DFT results

Calculations on Al2GaP3 [Imm2] with DFT (PBEsol) yield an a of 3.861 Å, a unit-cell parameter b of 11.59 Å, a unit-cell parameter c of 5.460 Å, a density ρ of 2.946 g/cm³ and an average nearest-neighbor distance of 2.362 Å.
Calculations on BiS2 [C2/m] (+2% (001) biaxial strain) with PBE+D3(BJ) yield a V/N of 23.8 A^3/atom.
With PET-MAD-S 1.6+D3(BJ) (machine-learned potential), we obtain for TiO2-II (-0.5% (010) biaxial strain) an E_strained − E_unstrained of 0.536 meV/atom and a direction-averaged in-plane stress σ_ip (positive for tension) of -1.721 GPa.
With r2SCAN meta-GGA, we obtain for In2GaAsSb2 [P3m1] a V/N of 30.9 A^3/atom.
With DFT (PBEsol), we obtain for a two-dimensional crystal of CrTe2 (uniaxial Δa/a_0 = +1.6% at fixed transverse dimensions, with a the shortest lattice vector) a WF of 5.12 eV.
Calculations on ZrTiO4 [Cmmm] with DFT (PBE) yield a hole eff. mass (directional harmonic avg.) of 2.116 mₑ.
With SevenNet-0 (machine-learned potential), we obtain for HfNbTi2O8 [Pmmm] a bulk modulus B_0 of 209 GPa.
With SevenNet-l3i5 (machine-learned potential), we obtain for CoCu2Al3 [Fmm2] a V/N of 13.4 A^3/atom.
Calculations on ZnSe (-0.75% (110) biaxial strain) with HSE06@PBE yield a computed direct band gap of 2.378 eV. Experimentally, unstrained ZnSe (zincblende, F-43m) has a band gap of 2.7 eV (298 K).
With DFT-LDA, we obtain for Pt2SSe3 [Cm] (+0.8% biaxial strain in the (100) plane) a D(E) averaged from about 0.2 eV below to about 0.2 eV above E_F of 0.212 states/eV per atom, an E_strained − E_unstrained of 1.311 meV/atom and a direction-averaged in-plane stress σ_ip (positive for tension) of 1.401 GPa.
Calculations on a two-dimensional crystal of TaSe2 (constrained to the TaS2 lattice) with DFT-LDA yield a WF of 5.54 eV.
With r2SCAN meta-GGA, we obtain for PbSnSe2 [R-3m] (+3.6% strain applied along the [11-20] axis) an E_strained − E_unstrained of 6.737 meV/atom and a uniaxial stress σ (positive in tension) of 2.114 GPa.
Calculations on RbO [Fm-3m] with DFT (PBEsol) yield a D(E) averaged from about 0.2 eV below to about 0.2 eV above E_F of 3.378 states/eV per atom, a mean Fermi velocity ⟨v_F⟩ of 1.445 10⁵ m/s and a total energy with respect to the P-62m structure of 630.2 meV/atom.
With DFT (PBEsol), we obtain for GeO2 [Pccn] (+3% (001) biaxial strain) a CBM effective mass of 0.37 mₑ.
Calculations on Fe2CoPd [Pmmm] with MACE-MPA-0 (machine-learned potential) (remark: without LO-TO splitting) yield an ω_max(Γ) of 254 1/cm.
With optB88-vdW, we obtain for HfWTi2O8 [Cmmm] a total magnetic moment per atom of 0.15 μB/atom.
Calculations on Sb2Sr2CaFe2O8 [I4/mmm] with DFT-LDA yield a total magnetic moment per atom of 0.36 μB/atom.
Calculations on TaNb2VO10 [Pm] (-1% strain applied along the [010] axis) with r2SCAN meta-GGA yield a CBM effective mass of 2.05 mₑ.
With rev-vdW-DF2, we obtain for ordered SnSe0.5Te0.5 [Amm2] (-3% (001) biaxial strain) a V/N of 27.9 A^3/atom.
With DFT (PBEsol), we obtain for Cd2SO [P4/mmm] (+1% (110) biaxial strain) a V/N of 16.6 A^3/atom.
Calculations on Ga5SbP2As4 [R3] (on the lattice of Ga5AlP2As4) with DFT (PBEsol) yield a D(E) averaged from about 0.4 eV below to about 0.4 eV above E_F of 0.243 states/eV per atom.
With PBE+D4, we obtain for beta-SbO2 [C2/c] a lowest q = 0 optical phonon frequency ν_opt (minus sign if imaginary) of 81.25 1/cm.
Calculations on ordered In0.5Ga0.5As0.5P0.5 [Pmn2_1] with HSE06@PBE yield a computed E_gap of 1.25 eV.
Calculations on β-CsPbI3 with r2SCAN meta-GGA yield a hole eff. mass (directional harmonic avg.) of 0.227 mₑ.
Calculations on ordered WReS1.5Se2.5 [P3m1] with DFT-LDA yield a D(E) averaged from about 0.4 eV below to about 0.4 eV above E_F of 0.431 states/eV per atom.
With PET-OMat-S (machine-learned potential), we obtain for L12 NbRh3 a V/N of 14.8 A^3/atom. In the lab, it shows a volume of 14.34 Å³/atom (diffraction).
Calculations on TiSi2O6 [C2] (+1.5% (001) biaxial strain) with HSEsol yield a computed E_gap of 5.86 eV.
Calculations on Au2Cu2InSn [I4mm] (applied [110]–[001] shear of +3.38%) with r2SCAN meta-GGA yield an average nearest-neighbor distance of 2.685 Å, a shortest center-to-vertex distance in the Sn coordination polyhedron of 2.761 Å and a maximum first-shell bond length around tin of 2.978 Å.
With DFT-LDA, we obtain for Sc2InGaS6 [Cm] an aggregate shear-wave velocity V_S of 2.671 km s⁻¹ and a Debye temperature from elastic constants of 325.1 K.
Calculations on Hf2ZrTiO8 [Cm] with DFT (PBEsol) yield an a of 11.03 Å, a unit-cell parameter b of 3.938 Å, a unit-cell parameter c of 7.847 Å, a density ρ of 6.504 g/cm³, an average nearest-neighbor distance of 1.999 Å and a cell angle beta (conventional cell) of 110.9 deg.
With PBE+D3(BJ), we obtain for WAsI [P-6m2] (pressurized to 2 GPa) a DOS(E_F) of 0.758 states/eV per atom.
Calculations on Li7Ge2 [Cmmm] with AM05 yield a D(E) averaged from about 0.4 eV below to about 0.4 eV above E_F of 0.144 states/eV per atom.